| Formula | Symmetry | Functional | Remark | Result | expt. |
|---|---|---|---|---|---|
| CoVS2 | P3m1 | r²SCAN | - | largest atomic moment 2.14 μB; magnetisation 0.00 T | - |
| Ge₂SiO₆ | Pmc2₁ | HSE06 | - | calculated least direct gap 4.51 eV | - |
| LiAgB2O4 | P-1 | r2SCAN+rVV10 | - | bulk modulus 66 GPa | - |
| FrSrSb | P4/nmm | r2SCANh | - | calculated least direct gap 1.94 eV; density 4.85 g/cm³ | - |
| GdPtCd | P6̄2m | r²SCAN | - | shear modulus 31 GPa; Young's modulus 84 GPa | - |
| Th₃HfO₈ | I4̄2m | r²SCAN | - | magnetic moment 0.00 μB/atom | - |
| K₂GaF₅ | I4mm | TASK | - | calculated excess of the least direct gap over the band gap in TASK 0.05 eV | - |
| Na5CoO2S | P4/mmm | r²SCAN | - | largest atomic moment 1.70 μB; magnetisation 0.00 T; lead of parallel spins over the best other order -9 meV per magnetic atom | - |
| LiCuAsO₄ | Imma | r²SCAN | - | largest atomic moment 0.69 μB; magnetisation 0.00 T; lead of parallel spins over the best other order -10 meV per magnetic atom | - |
| Rb₂MnVO₄ | I4̄ | r²SCAN | - | density 4.15 g/cm³; energy above competing phases 73 meV/atom; cohesive energy 4.77 eV/atom | - |
| Th₂Co₉Ni₈ | R3̄m | r²SCAN | - | density 9.97 g/cm³; energy above competing phases 70 meV/atom; cohesive energy 4.95 eV/atom; states at Fermi level 0.68 per eV per atom | - |
| iron distannide | I4/mcm | r²SCAN | - | volume 19.2 Å³/atom | volume = 18.92 Å³/atom (295 K, diffraction) |
| NiBe₃ | Fm3̄m | r²SCAN | - | density 4.26 g/cm³; energy above competing phases 36 meV/atom; cohesive energy 4.28 eV/atom; states at Fermi level 0.29 per eV per atom | - |
| monoclinic chromium trichloride | - | r2SCAN+rVV10 | the magnetic order is undecided | largest atomic moment 2.70 μB; magnetisation 0.39 T; lead of parallel spins over the best other order 0.0 meV per magnetic atom | CrCl3 (R-3): ordered moment = 2.86 μB (single crystal, for Cr, 5.5 K, single-crystal neutron diffraction); CrCl3 (phase not stated): saturation magnetisation = 0.388 T |
| SrPdIn₂ | Cmcm | r²SCAN | - | formation energy -0.70 eV/atom | - |
| RbAgZnBr₄ | I4̄ | r²SCAN | - | formation energy -1.13 eV/atom | - |